SevenNet-0 (machine-learned potential) gives Mg2 O5 Zn3 (space group R3m) a V/N of 12.4 A^3/atom.
DFT (PBEsol) predicts that Ge1 Ni1 Pt3 Si3 (space group Pm) (-1% uniaxial strain along [100]) has a V/N of 14.4 A^3/atom.
MACE-MPA-0 (machine-learned potential) predicts that Mg4 Pb1 Si1 (space group R3m) has a V/N of 24.2 A^3/atom.
rev-vdW-DF2 gives zinc-blende GaN (space group F-43m) (+2% biaxial strain in the (110) plane) a V/N of 12.2 A^3/atom. In the lab, unstrained GaN (P63mc) shows a volume of 11.52 Å³/atom (diffraction).
DFT (PBEsol) gives Fe1 Pd1 (space group R-3m) a V/N of 13.3 A^3/atom.
DFT (PBE) predicts that GeSi3 (space group R3m) (+4.5% biaxial strain in the (0001) plane) has a V/N of 22.9 A^3/atom.
DFT (PBE) gives C1 Ga1 Ru3 (space group Pm-3m) a V/N of 13.0 A^3/atom.
DFT (PBE) gives LuGaO3 (space group C2/m) a V/N of 13.2 A^3/atom.
revPBE gives CsCl-type RhAl a V/N of 13.7 A^3/atom.
PET-OMat-S (machine-learned potential) gives CuAl2B6 (space group C2/m) a V/N of 8.5 A^3/atom.
PET-OMat-S (machine-learned potential) gives L12 PtNi3 (at 8 GPa) a V/N of 11.7 A^3/atom.
DFT (PBE) gives Hf2TaNbC4 (space group C2/m) (-1.5% biaxial strain in the (001) plane) a V/N of 11.6 A^3/atom.